We ran DFT (PBEsol) on La₄PdO₇ (lanthanum palladium oxide) (#12) (uniaxially strained by -1.5% along [100]) and found that its mean atomic volume is 15.0 Å³/atom. Measurements on unstrained La4PdO7 (C2/m) find a volume of 15.51 Å³/atom (diffraction).
When InAlPSb (#26) is calculated with PET-OMAD-S (machine-learned potential), the mean atomic volume is 26.8 Å³/atom.
When Zn₄Si₃GeO₁₂ (#2) is calculated with PET-OMAD-S (machine-learned potential), the mean atomic volume is 8.6 Å³/atom.
When scheelite-type strontium molybdate (#88) (under 16 GPa) is calculated with HSE06 hybrid DFT, the mean atomic volume is 12.6 Å³/atom. In experiments on SrMoO4 (I41/a) at ambient pressure, the volume is 14.71 Å³/atom (diffraction).
We ran r²SCAN+D3(BJ)-ATM on GeBr4 (I-42m) (at 1.5 GPa) and found that its mean atomic volume is 30.4 Å³/atom. Experiment gives GeBr4 (P21/c) at ambient pressure a volume of 34.68 Å³/atom (93 K, diffraction).
We ran DFT (PBEsol) on intermetallic Rh₅PtNi₄ (#156) (uniaxially strained by -3.6% along [0001]) (remark: doubtful) and found that its mean atomic volume is 12.5 Å³/atom.
When CdGa₂HfO₆ (cadmium gallium hafnium oxide) (#187) is calculated with DFT-LDA, the mean atomic volume is 12.2 Å³/atom.
We ran r2SCAN meta-GGA on TlHgF₃ (thallium mercury fluoride) (#221) (remark: doubtful: two programs disagree under PBEsol) and found that its mean atomic volume is 18.7 Å³/atom.